Computed values

As measured, Si (Fd-3m) has a volume of 20.02 Å³/atom (diffraction). With spline MEAM (force field), we obtain for hexagonal diamond Si [P63/mmc] a cell volume per atom of 20 Å^3/atom.
Calculations on In2BP3 [I-4m2, no. 119] (uniaxial strain ∥ [001]: +3%) with r2SCAN yield a cell volume per atom of 21 Å^3/atom.
Calculations on BiSbAs2 [R3m, no. 160] (uniaxial strain ∥ [1-100]: +1%) with rVV10 yield a cell volume per atom of 30 Å^3/atom.
With r2SCAN+SOC, we obtain for Cs2RbNa3As2 [R-3m] a cell volume per atom of 40 Å^3/atom.
With r2SCAN, we obtain for PbRu2O6 [P-31m] a cell volume per atom of 13 Å^3/atom.
In the lab, unstrained BN (F-43m) shows a volume of 5.91 Å³/atom (diffraction). With rev-vdW-DF2, we obtain for boron nitride [P-6m2, no. 187] (uniaxial strain ∥ [1-100]: -4.5%) a cell volume per atom of 9 Å^3/atom.
With rVV10, we obtain for NaGaAs [C2/m] a cell volume per atom of 24 Å^3/atom.
Calculations on BTe [R-3m, no. 166] with optB88-vdW yield a cell volume per atom of 21 Å^3/atom.